formula & symmetry & theory & volume [Å³/atom] & lab value \\
\hline
TaCu5Zn4 & P4/mmm & r2SCAN meta-GGA & 12.9 & - \\
BaAgSi & P213 & r2SCAN meta-GGA & 27.5 & - \\
monoclinic Sr4CuRh2O9 & #5 & r2SCAN+U & 13.5 & - \\
tetragonal Pd3AgGa2 & #123 & r2SCAN meta-GGA & 15.0 & - \\
orthorhombic Y2Ag & #63 & r2SCAN meta-GGA & 26.8 & - \\
triclinic C26H24CoN10O4S4 & #2 & r2SCAN+rVV10 & 10.3 & - \\
triclinic KCu2TcCl8 & #2 & r2SCAN+U+rVV10 & 24.4 & - \\
triclinic (N2H6)(BF4)2 & #2 & r2SCAN+rVV10 & 8.4 & - \\
Ca3Cu2Sn3 & C2/m & r2SCAN meta-GGA & 24.2 & - \\
orthorhombic Ni4PdPt & #47 & r2SCAN meta-GGA & 12.2 & - \\
orthorhombic BaCa2Ga & #63 & r2SCAN meta-GGA & 37.8 & - \\
monoclinic YCuGe3 & #10 & r2SCAN meta-GGA & 18.7 & - \\
FeCo2Ni9 & P4/mmm & r2SCAN meta-GGA & 10.7 & - \\
monoclinic C18H14N8 & #14 & r2SCAN+rVV10 & 9.7 & - \\
tetragonal Rh2CrAl & #123 & r2SCAN meta-GGA & 13.6 & - \\
Ag2Ta2O7 & Fd-3m & r2SCAN meta-GGA & 12.8 & - \\
hexagonal K2ThSi3O9 & #176 & r2SCAN meta-GGA & 15.7 & - \\
tetragonal NiCoTeO6 & #102 & r2SCAN+U & 10.1 & - \\
monoclinic Rb2WCl2F4 & #12 & r2SCAN+U & 21.8 & - \\
orthorhombic MnNi5 & #38 & r2SCAN meta-GGA & 11.0 & - \\
EuGa2Sb2O7 & R32 & r2SCAN meta-GGA & 16.6 & - \\
KCeCuTe3 & Cmcm & r2SCAN+rVV10 & 31.7 & - \\
monoclinic C2H2F5N3S & #14 & r2SCAN+rVV10 & 10.9 & volume 11.42 Å³/atom (90 K, diffraction) \\
monoclinic C9H3N3 & #4 & r2SCAN+rVV10 & 12.8 & volume 13.44 Å³/atom (173 K, diffraction) \\